{"formula": "tetragonal BaCaRhIn₂", "sg": "P4/mmm", "xc": "r²SCAN", "V/N [Å^3/atom]": 29.4}
{"formula": "Cr8Mn", "sg": "I4/mmm", "xc": "r²SCAN", "V/N [Å^3/atom]": 13.1}
{"formula": "monoclinic Ag₂OF₂", "sg": "C2/m", "xc": "r²SCAN", "V/N [Å^3/atom]": 15.5}
{"formula": "triclinic Cr₂Am(P₂O₇)₂", "sg": "P1̄", "xc": "r2SCAN+U", "V/N [Å^3/atom]": 12.7}
{"formula": "monoclinic C₉H₁₃N₃OSSn", "sg": "P2₁", "xc": "r2SCAN+rVV10", "V/N [Å^3/atom]": 11.0}
{"formula": "tetragonal cerium nickel borocarbide (CeNi₂B₂C)", "sg": "I4/mmm", "xc": "r²SCAN", "V/N [Å^3/atom]": 11.1}
{"formula": "monoclinic CaFeAl₁₁", "sg": "C2/m", "xc": "r²SCAN", "V/N [Å^3/atom]": 16.7}
{"formula": "PdN2F2", "sg": "C2/m", "xc": "r2SCAN+rVV10", "V/N [Å^3/atom]": 15.8}
{"formula": "hexagonal La₃AlTiSe₇", "sg": "P6₃", "xc": "r2SCAN+rVV10", "V/N [Å^3/atom]": 25.7}
{"formula": "monoclinic KSr₂ScCl₈", "sg": "P2/m", "xc": "r2SCAN+rVV10", "V/N [Å^3/atom]": 29.9}
{"formula": "trigonal Pt₂SnSe₃", "sg": "P3̄m1", "xc": "r²SCAN", "V/N [Å^3/atom]": 21.6}
{"formula": "triclinic Pr₂(C₂O₄)₃·6H₂O", "sg": "P1̄", "xc": "r2SCAN+rVV10", "V/N [Å^3/atom]": 10.2, "observed": "volume = 10.44 Å³/atom (273 K, diffraction)"}
{"formula": "tetragonal HfRhAu", "sg": "I4mm", "xc": "r²SCAN", "V/N [Å^3/atom]": 17.2}
{"formula": "Y6ScZn2", "sg": "C2/m", "xc": "r²SCAN", "V/N [Å^3/atom]": 27.4}
{"formula": "orthorhombic La₆GeP₄", "sg": "Cmcm", "xc": "r2SCAN+rVV10", "V/N [Å^3/atom]": 29.2}
{"formula": "orthorhombic Ba₃Cu₃Zn₈", "sg": "Immm", "xc": "r²SCAN", "V/N [Å^3/atom]": 21.9}
{"formula": "monoclinic Ba₈PtAu₂Zn", "sg": "P2/m", "xc": "r²SCAN", "V/N [Å^3/atom]": 48.9}
{"formula": "hexagonal Ce₉Ni₂₆P₁₂", "sg": "P6̄m2", "xc": "r²SCAN", "V/N [Å^3/atom]": 14.3, "observed": "volume = 15.21 Å³/atom (diffraction)"}
{"formula": "tetragonal LaScGe", "sg": "I4/mmm", "xc": "r²SCAN", "V/N [Å^3/atom]": 26.1}
{"formula": "hexagonal Ca₂CuGe₃", "sg": "P6/mmm", "xc": "r²SCAN", "V/N [Å^3/atom]": 21.4}
{"formula": "Yb5Si4", "sg": "Pnma", "xc": "r²SCAN", "V/N [Å^3/atom]": 23.2, "observed": "volume = 22.97 Å³/atom (293 K, diffraction)"}
{"formula": "cubic Li₂Ca", "sg": "Fd3̄m", "xc": "r²SCAN", "V/N [Å^3/atom]": 28.5, "observed": "volume = 28.94 Å³/atom (diffraction)"}
{"formula": "rhombohedral Ba₂Sn₇", "sg": "R3̄m", "xc": "r²SCAN", "V/N [Å^3/atom]": 32.0}
{"formula": "tetragonal CaIn₂Ga", "sg": "I4/mmm", "xc": "r²SCAN", "V/N [Å^3/atom]": 24.1}